{"compound": "Be3ZnS3Se", "space_group": "R3m", "system": "P substituting for Se, 1 in 4", "method": "r²SCAN", "remark": "doubtful: the moment doesn't fit the electron count, so bands are partly filled on this k-mesh", "calculated widest gap in the density of states around EF [eV]": 1.418, "calculated electronic gap between occupied and empty levels [eV]": 0.000}
{"compound": "MgZnO2", "space_group": "P3m1", "system": "aluminum dopant on a zinc site (AlZn), 1 out of 9", "method": "r2SCAN+D3(BJ)", "calculated widest gap in the density of states around EF [eV]": 2.391, "calculated electronic gap between occupied and empty levels [eV]": 0.000, "measured": "MgZnO2 (alloy, P63mc): band gap 4.5 eV (film)"}
{"compound": "YSc5AlN7", "space_group": "Cm", "method": "DD-r2SCANH", "calculated widest gap in the density of states around EF [eV]": 1.256, "calculated electronic gap between occupied and empty levels [eV]": 1.256}
{"compound": "RbBS3", "space_group": "P21/c", "system": "barium dopant on a rubidium site (BaRb), 1 out of 8", "method": "HSE", "calculated widest gap in the density of states around EF [eV]": 1.733, "calculated electronic gap between occupied and empty levels [eV]": 1.733, "net spin magnetic moment per cell [μ_B]": 1, "largest local spin magnetic moment μ_spin [μ_B]": 0.272}
{"compound": "Mg2Zn3S5", "space_group": "Imm2", "system": "neutral S interstitial, 30-atom cell", "method": "DD-RSH-CAM", "calculated widest gap in the density of states around EF [eV]": 4.144, "calculated electronic gap between occupied and empty levels [eV]": 4.144}
{"compound": "Pb8Se5Te3", "space_group": "R-3m", "system": "lithium dopant on a lead site (LiPb) (site 2 of 4), with 12.5% lithium", "method": "DFT-LDA", "calculated widest gap in the density of states around EF [eV]": 0.515, "calculated electronic gap between occupied and empty levels [eV]": 0.000}
{"compound": "K3AuSn4", "space_group": "Pmmn", "system": "neutral gold monovacancy (VAu), 32-atom host supercell", "method": "LC-ωPBE", "remark": "doubtful: the run may have ended in a false, metastable or unconverged electronic or spin state", "calculated widest gap in the density of states around EF [eV]": 0.937, "calculated electronic gap between occupied and empty levels [eV]": 0.000, "net spin magnetic moment per cell [μ_B]": 0.000, "largest local spin magnetic moment μ_spin [μ_B]": 0.050}
{"compound": "BiAs2S4", "space_group": "P1", "system": "germanium dopant on a bismuth site (GeBi) (site 1 of 2), 1 out of 4", "method": "HSE", "remark": "doubtful", "calculated widest gap in the density of states around EF [eV]": 0.714}
{"compound": "MgZn3SeTe3", "space_group": "R3m", "system": "neutral antisite selenium on the tellurium sublattice (SeTe) (site 3 of 3), 32-atom host supercell", "method": "AM05", "calculated widest gap in the density of states around EF [eV]": 1.292, "calculated electronic gap between occupied and empty levels [eV]": 1.292}
{"compound": "SnZrBr6", "space_group": "C2/m", "system": "indium dopant on a tin site (InSn), 1 out of 4", "method": "HSE06+D3(BJ)", "calculated widest gap in the density of states around EF [eV]": 0.960, "calculated electronic gap between occupied and empty levels [eV]": 0.623, "net spin magnetic moment per cell [μ_B]": 1, "largest local spin magnetic moment μ_spin [μ_B]": 0.329}
{"compound": "chlorargyrite (AgCl)", "system": "mercury dopant on a silver site (HgAg), 1 out of 16", "method": "MGGAC", "calculated widest gap in the density of states around EF [eV]": 0.820, "calculated electronic gap between occupied and empty levels [eV]": 0.000, "measured": "undoped AgCl (Fm-3m): band gap 3.27 eV (indirect)"}
{"compound": "SrGeV2O8", "space_group": "P-3", "system": "neutral V vacancy, 36-atom cell", "method": "vdW-DF-cx", "remark": "doubtful", "calculated widest gap in the density of states around EF [eV]": 1.251}
{"compound": "orthorhombic CuGeO3", "space_group": "Pmma", "method": "HSE", "remark": "not the ground state", "calculated widest gap in the density of states around EF [eV]": 3.329, "calculated electronic gap between occupied and empty levels [eV]": 3.329, "largest local spin magnetic moment μ_spin [μ_B]": 0.775, "measured": "optical gap 3.5 eV (roughly, at an unstated temperature, from the absorption edge)"}
{"compound": "RuAl2", "space_group": "I4/mmm", "system": "mercury dopant on an aluminum site (HgAl), with 5.56% mercury", "method": "HSE", "calculated widest gap in the density of states around EF [eV]": 0.260, "calculated electronic gap between occupied and empty levels [eV]": 0.000, "measured": "undoped RuAl2 (Fddd): band gap 0.3 eV (polycrystal, 95% dense, Arrhenius fit of resistivity above 500 K)"}
{"compound": "KRhSe2", "space_group": "R-3m", "system": "Sr substituting for K, 1 in 7", "method": "MS-B86bl", "calculated widest gap in the density of states around EF [eV]": 1.000, "calculated electronic gap between occupied and empty levels [eV]": 0.000}
{"compound": "weberite-type Ca2Sb2O7", "method": "HISS", "calculated widest gap in the density of states around EF [eV]": 4.888, "calculated electronic gap between occupied and empty levels [eV]": 4.888, "measured": "optical gap 4.5 eV (from a Tauc plot, at an unstated temperature, by diffuse reflectance, on a powder)"}
{"compound": "La3YO6", "space_group": "R-3", "method": "HSE", "calculated widest gap in the density of states around EF [eV]": 5.382, "calculated electronic gap between occupied and empty levels [eV]": 5.382}
{"compound": "HPb2PF10", "space_group": "P-1", "system": "antimony dopant on a lead site (SbPb), 1 out of 4", "method": "rVV10", "calculated widest gap in the density of states around EF [eV]": 3.706, "calculated electronic gap between occupied and empty levels [eV]": 0.836}
{"compound": "NaBa3BiO6", "space_group": "R-3c", "method": "HSE", "calculated widest gap in the density of states around EF [eV]": 3.513, "calculated electronic gap between occupied and empty levels [eV]": 3.513}
{"compound": "CsVN2", "space_group": "Fd-3m", "system": "neutral cesium self-interstitial (Cs_i), 32-atom host supercell", "method": "HSE", "calculated widest gap in the density of states around EF [eV]": 1.096, "calculated electronic gap between occupied and empty levels [eV]": 0.000}
{"compound": "Ag2MnF6", "space_group": "C2/m", "system": "lead dopant on a silver site (PbAg), 1 out of 6", "method": "DD-r2SCANH", "calculated widest gap in the density of states around EF [eV]": 1.602, "calculated electronic gap between occupied and empty levels [eV]": 0.618, "net spin magnetic moment per cell [μ_B]": 10, "largest local spin magnetic moment μ_spin [μ_B]": 3.334}
{"compound": "MgFe2O4", "space_group": "P2/m", "system": "titanium dopant on an iron site (TiFe), 1 out of 8", "method": "HSE", "remark": "doubtful", "calculated widest gap in the density of states around EF [eV]": 1.580}
{"compound": "scheelite-type BaWO4", "system": "rubidium dopant on a barium site (RbBa), 1 out of 4", "method": "HSE", "calculated widest gap in the density of states around EF [eV]": 5.697, "calculated electronic gap between occupied and empty levels [eV]": 0.159, "net spin magnetic moment per cell [μ_B]": 1, "largest local spin magnetic moment μ_spin [μ_B]": 0.198}
{"compound": "Ga3AlPSb3", "space_group": "Pmm2", "method": "r²SCAN", "calculated widest gap in the density of states around EF [eV]": 0.445, "calculated electronic gap between occupied and empty levels [eV]": 0.445}